Simulation summary

LDA predicts that GeBiSbTe4 (No. 166) (under uniaxial strain of +2% in the [1-100] direction) has a computed min. direct gap of 0.294 eV. In the lab, unstrained GeBiSbTe4 (trigonal, R-3m) shows a band gap of 0.2 eV.
GGA-PBE gives TiSn3S6Se2 (Cm) a computed min. direct gap of 0.207 eV.
HSE predicts that Cs2LiSbBr6 (No. 38) ([001]–[100] shear strain: +1.5%) has a computed min. direct gap of 0.938 eV.
HSE06@PBE gives HfZr3O8 (I-42m) (+2.25% biaxial strain in the (001) plane) a computed min. direct gap of 5.840 eV.
GGA-PBEsol predicts that Y2HfGeO7 (No. 8) has a computed min. direct gap of 4.336 eV.
GGA-PBE predicts that GaAlO3 (No. 155) ((10-10) biaxial strain, ε = -1.2%) has a computed min. direct gap of 3.974 eV. In experiments on GaAlO3 (alloy, R-3c), the band gap is 6.45 eV (film, XPS energy-loss onset).
GW (G0W0@PBE) gives NaYAsBr (No. 160) (8 GPa) a computed min. direct gap of 2.598 eV.
HSE06@PBE predicts that Mg4PbSiO8 (No. 216) has a computed min. direct gap of 3.444 eV.